PBEsol gives Ga$_{2}$NZn$_{4}$ [I4$_{1}$/amd] an atomic volume of 14 Å^3/atom. r2SCAN gives BaHfS$_{4}$Sr [Cmmm] an atomic volume of 27 Å^3/atom. optB86b-vdW gives FeH$_{4}$Na$_{2}$ [I4/mmm] an atomic volume of 9 Å^3/atom. rev-vdW-DF2 predicts that arsenic monosulfide [C2/c] has an atomic volume of 25 Å^3/atom. In the lab, it shows a volume of 25.21 Å³/atom (diffraction). PET-OMAD-S (machine-learned potential) gives β-magnesium molybdate (-2.25% biaxial strain in the (001) plane) an atomic volume of 13 Å^3/atom. Experiment gives unstrained MgMoO4 (C2/m) a volume of 13.23 Å³/atom (293 K, diffraction). HISS gives AlNi$_{2}$V [P4/mmm] (+2% biaxial strain in the (001) plane) an atomic volume of 12 Å^3/atom. LDA predicts that Mg$_{3}$SeSnTe$_{3}$ [R3m] has an atomic volume of 26 Å^3/atom. r²SCAN+D3(BJ) predicts that HfPtSe$_{4}$ [C2/m] has an atomic volume of 24 Å^3/atom. PET-OMAD-S (machine-learned potential) gives AsB$_{2}$Sb [Cm] an atomic volume of 16 Å^3/atom. r2SCAN gives NbNi$_{5}$RuW [Pmm2] an atomic volume of 12 Å^3/atom. PET-OMat-S (machine-learned potential) predicts that ClCuIO$_{2}$Sr$_{2}$ [I4mm] has an atomic volume of 21 Å^3/atom. HSE06 gives GeHf$_{2}$ [I4/mcm] (+1.5% uniaxial strain along [001]) an atomic volume of 19 Å^3/atom. SOGGA gives Ni$_{5}$V [F$\bar{4}$3m] an atomic volume of 11 Å^3/atom. PBEsol gives B$_{4}$Ta$_{3}$ [Immm] (+1.2% biaxial strain in the (001) plane) an atomic volume of 10 Å^3/atom. Experiment gives unstrained B4Ta3 (Immm) a volume of 10.30 Å³/atom (diffraction). BEEF-vdW gives BaHf$_{3}$O$_{9}$Pb$_{2}$ [Cmmm] an atomic volume of 15 Å^3/atom. MACE-MPA-0 (machine-learned potential) gives BaSr2Ti3O9 [P4/mmm] an atomic volume of 13 Å^3/atom.